First-principles data

compound	symmetry	experiment	method	remark	magnetic moment [μB/atom]
Fe$_5$O$_6$	P2$_1$/c	-	r²SCAN+U	-	0.0
ThRu$_3$C	Pm$\bar{3}$m	-	r²SCAN+rVV10	-	0.0
LaAg$_6$In$_6$	P4/nbm	-	r2SCAN	-	0.0
AgAuGaAlTe$_4$	I$\bar{4}$	-	HSE06	-	0.0
KNa$_2$PO$_4$	Pmn2$_1$	-	r2SCAN	-	0.0
Ac$_2$SnO	P4/nmm	-	r²SCAN+rVV10	-	0.0
CaTiTaVCo2RuSb4	R3m	-	PBEsol	-	0.0
InAl3S6	I41/amd	-	HSE06	-	0.0
Li$_2$MgB$_4$	R$\bar{3}$m	-	r2SCAN	-	0.0
Pd$_3$Ag$_2$Zn	P4/mmm	-	r2SCAN	-	0.0
wurtzite CuCl	-	-	r2SCAN	-	0.0
La2GaN3	Cmc21	-	r2SCAN	-	0.0
Ba$_4$In$_2$Te$_2$Se$_5$	P4/mbm	-	r²SCAN+rVV10	-	0.0
Al$_2$TiO$_5$	Pnnm	-	HSE06	-	0.0
Tl$_2$PbBi$_2$	I4mm	-	r²SCAN+rVV10	-	0.0
LuSbS$_3$	Pnma	-	r²SCAN+rVV10	-	0.0
LaNbO$_4$	C2/c	-	r2SCAN	-	0.0
YCu$_3$Sc$_2$S$_6$	R3	-	r2SCAN	-	0.0
CaCu$_3$O$_4$	Pm$\bar{3}$n	-	r²SCAN+U	-	0.0
Ti2NbWC4	P2/m	-	r2SCAN	-	0.0
Na$_6$(XeO$_6$)(O$_2$)	R$\bar{3}$	-	r2SCAN	-	0.0
W$_{15}$Te$_6$Se$_{10}$S$_{14}$	P$\bar{6}$	-	r²SCAN+rVV10	-	0.0
Li$_2$MgSi	F$\bar{4}$3m	-	r2SCAN	-	0.0
Zn$_3$As$_2$	Cmmm	-	r2SCAN	-	0.0
Fe$_6$Be$_3$Ga$_2$Si$_5$	P4/mmm	-	PBEsol	the magnetic order is undecided	0.0
Li2Ca2Sc3Ni4Zn3Sb7	I-4m2	-	HSE06	-	0.0
CaAg4Au	F-43m	-	r2SCAN	-	0.0
YTiO$_3$	P$\bar{1}$	YTiO3 (orthorhombic GdFeO3-type perovskite, Pnma): saturation moment per atom = 0.16 μB (single crystal, magnetometry)	r²SCAN+U	-	0.0
RbNaAl$_2$Te$_4$	C2/c	-	r²SCAN+rVV10	-	0.0
chalcopyrite LiInTe$_2$	-	-	rev-vdW-DF2	-	0.0
CuAl	Pm$\bar{3}$m	-	r²SCAN+rVV10	-	0.0
SrNb$_2$CN$_2$	P6$_3$/mmc	-	r2SCAN	-	0.0